DFT results

Task: estimate the MACE-MPA-0 (machine-learned potential) result for TaMoB4 (Pmmm).
Answer: average volume per atom 9.0 Å³/atom

Q: What does DFT (LDA) give for trigonal Nb2Mo2SSe7 (P3m1, #156)?
A: The average volume per atom is 20.0 Å³/atom.

Task: estimate the DFT (r2SCAN) result for cubic NiPtAgAl (F-43m, #216).
Answer: average volume per atom 14.2 Å³/atom

Task: estimate the PBE+U result for orthorhombic CuHgMnO4 (Cmcm, #63).
Answer: average volume per atom 13.7 Å³/atom

Task: estimate the DFT-PBEsol result for monoclinic ordered Ge0.125Si0.875 (Pm, #6).
Answer: average volume per atom 20.3 Å³/atom

Q: What does PET-MAD-S 1.6 (machine-learned potential) give for Pb2STe (Pmmn)?
A: The average volume per atom is 30.9 Å³/atom.

Q: What does DFT-PBE give for orthorhombic Si2GeO6 (C222, #21)?
A: The average volume per atom is 14.9 Å³/atom.

Task: estimate the r²SCAN+rVV10 result for orthorhombic Ti2ZnSn (Pmmm, #47) (under 3 GPa pressure).
Answer: average volume per atom 16.5 Å³/atom

Q: What does PET-MAD-S 1.6+D3(BJ) (machine-learned potential) give for TiO2 (Fd-3m)?
A: The average volume per atom is 24.1 Å³/atom.
As measured, TiO2 (P42/mnm) has a volume of 10.41 Å³/atom (diffraction).

Task: estimate the PET-OMAD-S (machine-learned potential) result for Ta3WC4 (Pmmm).
Answer: average volume per atom 10.8 Å³/atom

Task: estimate the optB88-vdW result for columbium (Nb) (biaxially strained by +2% in the (001) plane).
Answer: average volume per atom 18.6 Å³/atom
In experiments on unstrained Nb (Im-3m), the volume is 18.07 Å³/atom (diffraction).

Task: estimate the PBE+D3(BJ) result for orthorhombic SbB3N4 (Pmm2, #25).
Answer: average volume per atom 13.1 Å³/atom

Task: estimate the CHGNet 0.3.0+D3(BJ) (machine-learned potential) result for chalcopyrite copper thiogallate.
Answer: average volume per atom 18.2 Å³/atom
In the lab, CuGaS2 (I-42d) shows a volume of 18.72 Å³/atom (diffraction).

Q: What does SevenNet-l3i5 (machine-learned potential) give for rhombohedral Na2Pb6BiSbO12 (R-3, #148)?
A: The average volume per atom is 16.2 Å³/atom.

Q: What does DFT (r2SCAN) give for orthorhombic disodium disilicate (Na2Si2O5) (Ccc2, #37) (biaxially strained by -0.5% in the (001) plane)?
A: The average volume per atom is 13.6 Å³/atom.
Experimentally, unstrained Na2Si2O5 (P21/c) has a volume of 12.80 Å³/atom (diffraction).

Task: estimate the DFT (LDA) result for trigonal RuCoNiSi6 (P3m1, #156).
Answer: average volume per atom 13.1 Å³/atom

Q: What does DFT-PBEsol give for orthorhombic hafnium monosilicide (HfSi) (Cmmm, #65)?
A: The average volume per atom is 16.9 Å³/atom.
Experimentally, HfSi (Pnma) has a volume of 16.97 Å³/atom (diffraction).

Task: estimate the AM05 result for AlB2-type chromium diboride (P6/mmm, #191) (under 8 GPa pressure) (remark: doubtful).
Answer: average volume per atom 7.1 Å³/atom
In experiments on CrB2 (P6/mmm) at ambient pressure, the volume is 7.82 Å³/atom (diffraction).

Q: What does DFT (r2SCAN) give for HfTi4N5 (I4/m)?
A: The average volume per atom is 10.0 Å³/atom.

Q: What does DFT-PBEsol give for tetragonal Al3Sn (I4/mmm, #139)?
A: The average volume per atom is 19.0 Å³/atom.

Task: estimate the MACE-MPA-0 (machine-learned potential) result for monoclinic NaLiSc2Hf4O12 (Pm, #6).
Answer: average volume per atom 11.9 Å³/atom

Task: estimate the PET-OMat-S (machine-learned potential) result for monoclinic Ni3Cu3Sn2 (Pm, #6).
Answer: average volume per atom 13.6 Å³/atom

Q: What does PBE+U give for tetragonal VTaO4 (I41md, #109)?
A: The average volume per atom is 11.5 Å³/atom.

Task: estimate the MEAM (force field) result for tetragonal MnFe2Ni2 (P4/mmm, #123) ([001] axis strained uniaxially by -2.25%).
Answer: average volume per atom 11.6 Å³/atom